Computed values

orthorhombic Ca3GaAl2Sb (100) surface in Imm2, film 6.5 angstroms in thickness by r2SCAN+D3(BJ)-ATM => work function φ 3.58 eV
Nb2W2MoS10, As_S defect (site 4 of 5) in a sheet, 1 out of 20 by DFT-LDA => work function φ 6.07 eV
monoclinic ordered PdGe0.5Si0.5 (100) surface in P21, film 9.9 angstroms in thickness by RPBE => work function φ 4.37 eV
orthorhombic PdSn4 (001) surface in Ccce, film 6.4 angstroms in thickness by GGA-PBEsol => work function φ 4.17 eV
VNbS4 in Cmmm, (010) surface, 16.6 Å film by GGA-PBE => work function φ 5.37 eV
monoclinic ordered W0.5Mo0.5Si2 (100) surface in C2/m, film 4.1 angstroms in thickness by r²SCAN => work function φ 4.75 eV
orthorhombic TaWMo (010) surface in Fmm2, film 4.6 angstroms in thickness by DFT-LDA => work function φ 4.47 eV
orthorhombic ordered Hf0.5Ti0.5N (010) surface in Pmmn, film 8.7 angstroms in thickness by r²SCAN => work function φ 2.20 eV
trigonal vanadium diselenide in P-3m1, free-standing 2D crystal, 1 monolayer by r2SCAN+D3(BJ) => work function φ 5.14 eV [observed: VSe2 (P-3m1): work function 5 eV (film, 1 layer, 300 K, synchrotron photoemission)]
Heusler MnNi2Ge in Fm-3m, (110) surface, 4.1 Å film by GGA-PBE => work function φ 4.28 eV
HfTeS, sheet by HSE (remark: doubtful: the step to a band edge, which was taken from another method's bands, may not hold here) => work function φ 4.92 eV
ordered Mo0.75W0.25Te2, free-standing 2D crystal by GGA-PBEsol => work function φ 4.49 eV